| Formula | Symmetry | Case | Functional | Remark | Result | experimental value |
|---|---|---|---|---|---|---|
| ordered W0.5Mo0.5S1.25Se0.75 | - | two-dimensional crystal, in-plane uniaxial ε = +3.6%, ⊥ shortest lattice translation | MS2 | - | computed minimum direct band gap 1.494 eV | - |
| ordered PbZnS1.75Se0.25 | Cm, #8 | - | PBEsol | doubtful | conduction-band effective mass 0.34 mₑ | - |
| GaS | - | sheet, +4.8% biaxial strain in its plane | PBE | - | ionization potential (IP) 6.08 eV | - |
| alpha-Ga2O3 | R-3c, #167 | (0001) plane strained biaxially by +2.4%, remaining dimensions unchanged | PBEsol | - | total energy per atom referenced to zero strain 18.42 meV atom⁻¹; average in-plane stress (tensile positive) 12.00 GPa | - |
| ThCr2Si2-type SrPd2Sb2 | I4/mmm | - | PBE | - | cell volume per atom 24.3 Å^3/atom | - |
| LaOs4Bi12 | Im-3, #204 | - | LAK | - | computed band-gap energy 0.00 eV | - |
| TaNb2Ru3 | P4/mmm, #123 | - | SevenNet-0 (machine-learned potential) | - | elastic tensor component C44 30.82 GPa; polycrystalline Poisson's ratio ν (Hill average) 0.466 | - |
| TiSiC2 | P3m1, #156 | - | LDA | - | hole effective mass (harmonic mean over directions) 1.243 mₑ | - |
| AlSb | F-43m, #216 | P = 3 GPa | r2SCAN | - | cell volume per atom 28.0 Å^3/atom | AlSb (F-43m) at ambient pressure: volume = 28.86 Å³/atom (diffraction) |
| FePtNi6 | P4/mmm, #123 | - | PBEsol | - | density of states N(E) averaged over approximately E_F ± 0.2 eV 1.253 states/eV per atom; spin polarization around the Fermi energy -62.20 %; highest spin magnetic moment among all atomic sites 2.796 Bohr magnetons | - |
| MnRu2Si | Fm-3m, #225 | with the lattice vectors of MnCo2Si | PBEsol | without LO-TO splitting | highest-frequency Γ mode without LO–TO splitting 417 1/cm | - |
| ordered Sc0.5In0.5N | P4/mmm, #123 | - | PBE | doubtful: it includes the strain energy of another functional's geometry | enthalpy of formation -0.73 eV/atom | - |
| KY2AgO4 | C2/m, #12 | (010) plane strained biaxially by -2.4%, remaining dimensions unchanged | HSE06@PBE | - | computed band-gap energy 3.84 eV | - |
| cubic CoGe | - | - | LDA | - | density 9.429 g/cc; average nearest-neighbor distance ⟨d_NN⟩ 2.340 Å; cell length a 4.525 Å; minimum nearest-neighbour distance for Co 2.340 Å | a = 4.631 Å (cubic B20 (FeSi type), powder, earlier published value); CoGe (Ni3Sn4 type, C2/m): density = 8.24 g/cm³ (pycnometric) |
| Ca5Ga2As6 | Pbam, #55 | - | PBEsol | doubtful: it includes the strain energy of another functional's geometry | enthalpy of formation -0.95 eV/atom | - |
| thiospinel Co3S4 | - | - | PBE | - | density 5.056 g/cc; average nearest-neighbor distance ⟨d_NN⟩ 2.165 Å; cell length a 9.289 Å; average distance from the S site to its 4 nearest neighbors 2.225 Å | density = 4.8772 g/cm³ (linnaeite, spinel type, 298 K, X-ray diffraction), a = 9.4 Å (spinel) |
| AlAsO4 | I-4 | +0.8% biaxial strain in the (001) plane | PBE | - | total energy per atom referenced to zero strain 0.221 meV atom⁻¹; average in-plane stress (tensile positive) 0.273 GPa | - |
| AlAg | Cmmm, #65 | - | LDA | - | computed band-gap energy 0.00 eV | - |
| ordered CdS0.75Se0.25 | P3m1, #156 | - | LDA | - | cell volume per atom 25.2 Å^3/atom | - |
| Cu2HOI | Pnma, #62 | - | PBEsol | - | computed band-gap energy 0.55 eV | - |
| CoPd | P4/mmm | - | MACE-MPA-0 (machine-learned potential) | - | cell volume per atom 13.4 Å^3/atom | - |
| BaAl4Si3 | P4/mmm, #123 | - | LDA | - | density of states N(E) averaged over approximately E_F ± 0.2 eV 0.397 states/eV per atom | - |
| BaPbSn2O6 | P4/mmm, #123 | - | PBE | doubtful | hole effective mass (harmonic mean over directions) 1.191 mₑ | - |
| Pt3CoSi4 | P21/m, #11 | +1% biaxial strain parallel to (010) | PBEsol | - | cell length a 5.443 Å; unit-cell edge length b 3.478 Å; c 11.92 Å; density 11.14 g/cc; average nearest-neighbor distance ⟨d_NN⟩ 2.364 Å; minimum distance from Si to its nearest neighbors 2.311 Å | - |